According to r2SCAN with HSE06 band edges, Y substituting for Ba (Y_Ba) in 2H-barium nickelate (in the growth that favours it most) (remark: further charges may be stable) has an E_f(q = +1, EF = E_VBM) of -0.19 eV and an E_f(q = 0, EF = E_VBM) of 2.08 eV.

According to r2SCAN, Ca4Ir6O19 (I23) has a D(EF) with spin-orbit interaction of 0.29 per eV per atom.

At the r2SCAN level, SrPtGe (P-6m2) shows a main component Vzz of the EFG tensor at Pt of 22.1 ×10²¹ V/m² and an asymmetry parameter of the electric field gradient at Pt of 0.00.

At the r2SCAN+rVV10 level, NpSbTe4 (C2/m) shows an E_exf per unit area of 18.5 meV/Å², an exfoliation energy E_exf of 97 meV/atom, a work function W of the 2D sheet of 5.59 eV and an overall nucleus-to-nucleus thickness of the 2D sheet of 3.54 Å.

According to r2SCAN, Ba2Au6InSi (R-3m) has a main component Vzz of the EFG tensor at Au of -19.1 ×10²¹ V/m² and an asymmetry parameter of the electric field gradient at Au of 0.11.

According to G₀W₀@r2SCAN, plus r2SCAN's shift by spin-orbit coupling, AgAsSe2 (R-3m) (on the r2SCAN structure) has a computed band gap Eg of 0.36 eV. In experiments on AgAsSe2 (rocksalt (B1), Fm-3m), the band gap is 0.9 eV.

According to HSE06 with spin–orbit coupling, BiTeSe3 (P21/m) has a S (undoped, 300 K) of 1 μV K⁻¹, a S (undoped, 600 K) of 1 μV K⁻¹ and a S (undoped, 900 K) of -2 μV K⁻¹.

At the r2SCAN+rVV10 level, a tetragonal Pd4Se(001)/hexagonal AuSn(0001) stack shows an interface separation energy of 2.64 J m-2.

According to HSE06 with spin–orbit coupling, holes in SrCa2O3 (P-3m1) has a maximum S²σ/τ at 300 K of 21 ×10¹⁰ W/(m K² s).

At the r2SCAN level, Cu4AuZn4 (I4/mmm) shows a main component Vzz of the EFG tensor at Au of -3.28 ×10²¹ V/m² and an asymmetry parameter of the electric field gradient at Au of 0.00.

According to r2SCAN, TiTaNiAu (P4mm) has a main component Vzz of the EFG tensor at Au of -16.9 ×10²¹ V/m², an asymmetry parameter of the electric field gradient at Au of 0.00, a magnitude of the Au quadrupole coupling constant of 223 MHz and a frequency of the uppermost Au NQR line of 112 MHz.

According to GW (G₀W₀@r2SCAN), AgMg2InSe4 (Cm) has a computed minimum direct energy gap of 1.57 eV, a computed Eg (with SOC) of 1.56 eV and a computed smallest direct gap including spin–orbit coupling (SOC) of 1.56 eV.

According to r2SCAN with spin–orbit coupling, Y2ScNi9 (R-3m) has an orbital moment per Y atom (M ∥ c) of -0.003 μ_B, an orbital moment per Sc atom (M ∥ c) of -0.006 μ_B, an orbital contribution to the Y magnetic moment with spins oriented along the a axis of -0.003 μ_B and an orbital contribution to the Sc magnetic moment with spins oriented along the a axis of -0.005 μ_B.

According to G₀W₀@HSE06, ZnCo2O4 (zinc cobaltite) (Fd-3m) (on the r2SCAN+U structure) has a computed minimum direct energy gap of 4.07 eV. In experiments on ZnCo2O4 (Fd-3m), the band gap is 1.3 eV (film, x-ray photoemission and absorption with optical spectroscopy).

At the r2SCAN level, Mg8NiIr2 (C2/m) shows a magnitude of the Ir quadrupole coupling constant of 98.5 MHz and a frequency of the uppermost Ir NQR line of 55.1 MHz.

At the r2SCAN+rVV10 and r2SCAN level, Ca6TeSe5 (C2/m) shows a polaron effective mass mp* (holes) of 0.90 m0.